Simulation summary

We ran LDA on RbScO2 in P63/mmc (-4.5% biaxial strain parallel to (0001)) and found that its mean atomic volume is 12.8 Å3/atom. In the lab, unstrained RbScO2 (P63/mmc) shows a volume of 14.63 Å³/atom (diffraction).

When CoFe in R-3m is calculated with PBE, the lattice constant a is 2.538 Å, the lattice parameter c is 12.27 Å, the density is 8.354 g/cm3 and the mean NN distance is 2.515 Å. When CoFe (phase not stated) is measured, the density is 8031 kg/m³.

When InS in Pnma is calculated with WC (remark: doubtful: it includes the strain energy of another functional's geometry), the energy difference ΔE with respect to the Pnnm phase is 91.44 meV/atom.

When ordered FeGa0.6Al0.4 in C2/m is calculated with MACE-MPA-0 (machine-learned potential), the mean atomic volume is 12.7 Å3/atom.